{"compound": "MoSeTe", "system": "2D form, biaxially strained in plane by +2.4%", "method": "HSE06@PBE", "calculated minimum vertical band gap [eV]": 1.440}
{"compound": "HfZr5N6", "space_group": "P2/m", "system": "-1.2% biaxial strain in the (001) plane", "method": "r²SCAN", "average DOS within approximately ±0.4 eV of the Fermi level [states/eV per atom]": 0.296}
{"compound": "AlCZr2 MAX phase", "space_group": "P6_3/mmc, No. 194", "method": "r²SCAN", "average DOS within approximately ±0.2 eV of the Fermi level [states/eV per atom]": 0.314}
{"compound": "copper indium oxide", "space_group": "P6_3/mmc, No. 194", "method": "DFT-LDA", "remark": "without LO-TO splitting", "ω_max(Γ) [cm^-1]": 745, "expt.": "CuInO2 (3-layer polytype, R-3m): highest zone-centre phonon 678 cm⁻¹ (powder, Raman)"}
{"compound": "CuI", "space_group": "P4/nmm", "method": "PET-MAD-S 1.6+D3(BJ) (machine-learned potential)", "cell volume per atom [Å³ per atom]": 25.9, "expt.": "CuI (F-43m): volume 29.08 Å³/atom (diffraction)"}
{"compound": "ilmenite sodium metaantimonate", "system": "+0.5% (0001) biaxial strain", "method": "GGA-PBEsol", "remark": "doubtful", "hole effective mass (harmonic mean over directions) [m_0]": 4.481}
{"compound": "CaCrF4", "space_group": "I4/mcm, No. 140", "system": "spin-polarized, FM", "method": "GGA-PBEsol", "largest local spin magnetic moment μ_spin [μB]": 2.981}
{"compound": "Hf4N6NbZr", "space_group": "P3m1, No. 156", "system": "+3% (0001) biaxial strain", "method": "r²SCAN", "relative change in the (0001) interplanar spacing [%]": -2.664}
{"compound": "CuFeH6K2", "space_group": "P4/mmm, No. 123", "method": "GGA-PBE", "average DOS within approximately ±0.2 eV of the Fermi level [states/eV per atom]": 0.449, "DOS spin polarization near E_F [%]": -78.49, "largest local spin magnetic moment μ_spin [μB]": 1.659}
{"compound": "Cu2TlTe2", "space_group": "I4/mmm", "system": "+1% biaxial strain in the (001) plane, other dimensions held", "method": "GGA-PBE", "average DOS within approximately ±0.2 eV of the Fermi level [states/eV per atom]": 0.359, "E(ε) − E(0) [meV atom⁻¹]": 0.977, "average in-plane stress (σ_xx + σ_yy)/2 (tensile > 0) [GPa]": 0.708}
{"compound": "Fe2Si2Y", "space_group": "I4/mmm, No. 139", "method": "LDA+SOC", "average DOS within approximately ±0.2 eV of the Fermi level [states/eV per atom]": 0.871}
{"compound": "rocksalt lithium hydride", "system": "+2% (001) biaxial strain", "method": "GW (G0W0 from PBE)", "calculated minimum vertical band gap [eV]": 4.819}
{"compound": "Hg5MgS6", "space_group": "Cm, No. 8", "method": "GGA-PBE", "ΔE_f [eV/atom]": -0.36}
{"compound": "ordered Cd0.25Hg0.75Te", "space_group": "Cm, No. 8", "method": "GGA-PBEsol", "calculated band gap [eV]": 0.00}
{"compound": "Cr6AuGe4", "space_group": "R-3m", "method": "GGA-PBE", "net magnetization [Bohr magnetons per atom]": 0.00}
{"compound": "MnP-type nickel monosilicide", "space_group": "Pnma, No. 62", "system": "-0.5% axial strain in the [010] direction", "method": "SevenNet-0 (machine-learned potential)", "cell volume per atom [Å³ per atom]": 12.2, "expt.": "unstrained NiSi (Pnma): volume 12.09 Å³/atom (diffraction)"}